PBE+D3(BJ) run on Hf4S7Se [P3m1] finished: elastic stiffness c13 = 7.94 GPa, elastic stiffness c33 = 42.34 GPa, elastic stiffness c44 = 12.00 GPa, ν_VRH = 0.208
PBE run on In2AlPAs2 [I-4m2] finished: elastic stiffness c13 = 43.80 GPa, elastic stiffness c33 = 85.87 GPa, elastic stiffness c44 = 41.26 GPa, ν_VRH = 0.269, HV (empirical estimate) = 4.791 GPa, polycrystalline longitudinal sound velocity = 4.676 km s⁻¹
PBEsol run on PbCdSSe [P4/mmm] finished: elastic stiffness c13 = 27.44 GPa, elastic stiffness c33 = 144.7 GPa, elastic stiffness c44 = 19.99 GPa, ν_VRH = 0.299, polycrystalline longitudinal sound velocity = 3.691 km s⁻¹, transverse acoustic velocity vT in polycrystalline form = 1.976 km s⁻¹
PBE run on tetragonal Ta2Cu [P4/mmm, No. 123] finished: elastic stiffness c13 = 125.2 GPa, elastic stiffness c33 = 233.5 GPa, elastic stiffness c44 = 41.06 GPa, ν_VRH = 0.366, polycrystalline longitudinal sound velocity = 4.174 km s⁻¹, transverse acoustic velocity vT in polycrystalline form = 1.921 km s⁻¹
PBE run on Al4PAs3 [P3m1] finished: elastic stiffness c13 = 33.57 GPa, elastic stiffness c33 = 147.7 GPa, elastic stiffness c44 = 33.03 GPa, ν_VRH = 0.261, HV (empirical estimate) = 6.071 GPa, polycrystalline longitudinal sound velocity = 6.136 km s⁻¹
r2SCAN run on LiBi [P4/mmm] finished: elastic stiffness c13 = 19.23 GPa, elastic stiffness c33 = 50.03 GPa, elastic stiffness c44 = 6.33 GPa, ν_VRH = 0.339, polycrystalline longitudinal sound velocity = 2.743 km s⁻¹, transverse acoustic velocity vT in polycrystalline form = 1.355 km s⁻¹
PBEsol run on trigonal In2AlP2As [P3m1, No. 156] finished: elastic stiffness c13 = 38.64 GPa, elastic stiffness c33 = 131.1 GPa, elastic stiffness c44 = 29.63 GPa, ν_VRH = 0.287, HV (empirical estimate) = 5.102 GPa, polycrystalline longitudinal sound velocity = 5.047 km s⁻¹
PBEsol run on rhombohedral TaZrC2 [R-3m, No. 166] finished: elastic stiffness c13 = 172.7 GPa, elastic stiffness c33 = 525.1 GPa, elastic stiffness c44 = 233.3 GPa, ν_VRH = 0.212, polycrystalline longitudinal sound velocity = 7.338 km s⁻¹, transverse acoustic velocity vT in polycrystalline form = 4.435 km s⁻¹
PBE+D3(BJ) run on trigonal Al4TeSeS2 [P3m1, No. 156] finished: elastic stiffness c13 = 9.58 GPa, elastic stiffness c33 = 35.38 GPa, elastic stiffness c44 = 9.48 GPa, ν_VRH = 0.241
PBE run on rhombohedral ScInN2 [R-3m, No. 166] finished: elastic stiffness c13 = 88.90 GPa, elastic stiffness c33 = 341.4 GPa, elastic stiffness c44 = 75.92 GPa
PBEsol run on trigonal HfMoN [P3m1, No. 156] finished: elastic stiffness c13 = 153.1 GPa, elastic stiffness c33 = 446.1 GPa, elastic stiffness c44 = 102.9 GPa, direction-averaged Drude plasma frequency = 4.597 eV, unscreened plasma energy in the basal plane = 4.486 eV, bare c-axis plasma frequency ωp,c = 4.811 eV
PBEsol run on trigonal Al4PAs2Sb [P3m1, No. 156], at the lattice parameters of Ga4PAs2Sb finished: elastic stiffness c13 = 38.20 GPa, elastic stiffness c33 = 146.4 GPa, elastic stiffness c44 = 28.40 GPa, ν_VRH = 0.287, polycrystalline longitudinal sound velocity = 5.746 km s⁻¹, transverse acoustic velocity vT in polycrystalline form = 3.142 km s⁻¹
r2SCAN run on WC-type molybdenum monocarbide finished: elastic stiffness c13 = 164.3 GPa, elastic stiffness c33 = 899.7 GPa, elastic stiffness c44 = 265.2 GPa, ν_VRH = 0.216, polycrystalline longitudinal sound velocity = 9.018 km s⁻¹, transverse acoustic velocity vT in polycrystalline form = 5.429 km s⁻¹ [experiment: MoC (phase not stated): Poisson's ratio = 0.2038 (298 K, sample density 7.60 g/cm3, not fully dense)]
PBE run on tetragonal CuCoAl2 [P4/mmm, No. 123] finished: elastic stiffness c13 = 124.5 GPa, elastic stiffness c33 = 165.1 GPa, elastic stiffness c44 = 114.6 GPa, maximum local spin moment = 0.528 Bohr magnetons, direction-averaged Drude plasma frequency = 5.784 eV, unscreened plasma energy in the basal plane = 5.786 eV
LDA run on trigonal MgZnSe2 [P3m1, No. 156] finished: elastic stiffness c13 = 37.98 GPa, elastic stiffness c33 = 104.4 GPa, elastic stiffness c44 = 16.02 GPa
PBE run on CuZnO2 [P3m1] finished: elastic stiffness c13 = 93.12 GPa, elastic stiffness c33 = 194.9 GPa, elastic stiffness c44 = 24.94 GPa, ν_VRH = 0.385, polycrystalline longitudinal sound velocity = 5.543 km s⁻¹, transverse acoustic velocity vT in polycrystalline form = 2.397 km s⁻¹
PBE+D3(BJ) run on trigonal Al4Se3S [P3m1, No. 156] finished: elastic stiffness c13 = 9.64 GPa, elastic stiffness c33 = 37.37 GPa, elastic stiffness c44 = 8.56 GPa, ν_VRH = 0.252
PBE run on trigonal ZrWGe [P3m1, No. 156] finished: elastic stiffness c13 = 127.1 GPa, elastic stiffness c33 = 228.3 GPa, elastic stiffness c44 = 71.07 GPa, direction-averaged Drude plasma frequency = 3.622 eV, unscreened plasma energy in the basal plane = 3.777 eV, bare c-axis plasma frequency ωp,c = 3.289 eV
PBE run on tetragonal HfZrCN [P4/mmm, No. 123] finished: elastic stiffness c13 = 106.1 GPa, elastic stiffness c33 = 540.2 GPa, elastic stiffness c44 = 170.5 GPa, ν_VRH = 0.201, polycrystalline longitudinal sound velocity = 7.046 km s⁻¹, transverse acoustic velocity vT in polycrystalline form = 4.310 km s⁻¹
PBE run on D022 tantalum trialuminide finished: elastic stiffness c13 = 56.10 GPa, elastic stiffness c33 = 276.0 GPa, elastic stiffness c44 = 103.5 GPa, ν_VRH = 0.189, polycrystalline longitudinal sound velocity = 6.298 km s⁻¹, transverse acoustic velocity vT in polycrystalline form = 3.901 km s⁻¹
PBE run on Mg6SSe4Te [P3m1] finished: elastic stiffness c13 = 30.83 GPa, elastic stiffness c33 = 66.92 GPa, elastic stiffness c44 = 13.80 GPa, ν_VRH = 0.343, polycrystalline longitudinal sound velocity = 4.521 km s⁻¹, transverse acoustic velocity vT in polycrystalline form = 2.209 km s⁻¹
PBEsol run on hexagonal tantalum carbide (TaC) [P-6m2, No. 187], at the lattice parameters of TaN finished: elastic stiffness c13 = 201.8 GPa, elastic stiffness c33 = 881.0 GPa, elastic stiffness c44 = 113.5 GPa, ν_VRH = 0.311, polycrystalline longitudinal sound velocity = 6.422 km s⁻¹, transverse acoustic velocity vT in polycrystalline form = 3.365 km s⁻¹ [experiment: unstrained TaC (Fm-3m): Poisson's ratio = 0.24 (298 K)]
GFN1-xTB (tight binding) run on W2Mo2S7Se [P3m1] (remark: doubtful: it relaxed to a cell whose proportions differ from the given one's by over 8%) finished: elastic stiffness c13 = 12.33 GPa, elastic stiffness c33 = 86.86 GPa, elastic stiffness c44 = 9.90 GPa, ν_VRH = 0.272
PW91 run on tetragonal ScH2F [P4/mmm, No. 123] finished: elastic stiffness c13 = 8.58 GPa, elastic stiffness c33 = 264.6 GPa, elastic stiffness c44 = 13.88 GPa, ν_VRH = 0.292, polycrystalline longitudinal sound velocity = 7.245 km s⁻¹, transverse acoustic velocity vT in polycrystalline form = 3.925 km s⁻¹
PBEsol run on tetragonal LiAgCl2 [P4/mmm, No. 123] finished: elastic stiffness c13 = 35.22 GPa, elastic stiffness c33 = 71.83 GPa, elastic stiffness c44 = 10.83 GPa
PBE run on trigonal CdZnTe2 [P3m1, No. 156] finished: elastic stiffness c13 = 23.41 GPa, elastic stiffness c33 = 75.11 GPa, elastic stiffness c44 = 13.74 GPa, ν_VRH = 0.324, polycrystalline longitudinal sound velocity = 3.288 km s⁻¹, transverse acoustic velocity vT in polycrystalline form = 1.677 km s⁻¹
revPBE+D3(BJ) run on trigonal Al3P2As [P3m1, No. 156] finished: elastic stiffness c13 = 45.48 GPa, elastic stiffness c33 = 166.0 GPa, elastic stiffness c44 = 39.99 GPa
vdW-DF2 run on anti-NiAs-type niobium nitride finished: elastic stiffness c13 = 122.9 GPa, elastic stiffness c33 = 535.6 GPa, elastic stiffness c44 = 155.7 GPa, ν_VRH = 0.240, polycrystalline longitudinal sound velocity = 7.906 km s⁻¹, transverse acoustic velocity vT in polycrystalline form = 4.626 km s⁻¹ [experiment: NbN (hexagonal epsilon-NbN, P63/mmc): Poisson's ratio = 0.272 (ceramic, 300 K, ultrasonic interferometry), longitudinal speed of sound = 8.77 km/s (ceramic, 300 K, ultrasonic interferometry), transverse speed of sound = 4.91 km/s (ceramic, 300 K, ultrasonic interferometry)]
PBE run on rhombohedral ZnSiSb2 [R3m, No. 160] finished: elastic stiffness c13 = 24.60 GPa, elastic stiffness c33 = 82.70 GPa, elastic stiffness c44 = 21.33 GPa, ν_VRH = 0.329, polycrystalline longitudinal sound velocity = 3.840 km s⁻¹, transverse acoustic velocity vT in polycrystalline form = 1.937 km s⁻¹
PBEsol run on rhombohedral TiSiC2 [R3m, No. 160] finished: elastic stiffness c13 = 101.5 GPa, elastic stiffness c33 = 372.1 GPa, elastic stiffness c44 = 24.02 GPa, ν_VRH = 0.347
PBEsol run on rhombohedral La2PbTiO6 [R-3, No. 148] finished: elastic stiffness c13 = 43.47 GPa, elastic stiffness c33 = 146.1 GPa, elastic stiffness c44 = 32.24 GPa, ν_VRH = 0.322, polycrystalline longitudinal sound velocity = 4.743 km s⁻¹, transverse acoustic velocity vT in polycrystalline form = 2.432 km s⁻¹
r2SCAN run on hexagonal vanadium nitride (VN) [P63mc, No. 186] finished: elastic stiffness c13 = 208.4 GPa, elastic stiffness c33 = 528.1 GPa, elastic stiffness c44 = 48.44 GPa, ν_VRH = 0.375, polycrystalline longitudinal sound velocity = 8.114 km s⁻¹, transverse acoustic velocity vT in polycrystalline form = 3.629 km s⁻¹ [experiment: VN (Fm-3m): Poisson's ratio = 0.256 (film, VRH average of measured elastic constants)]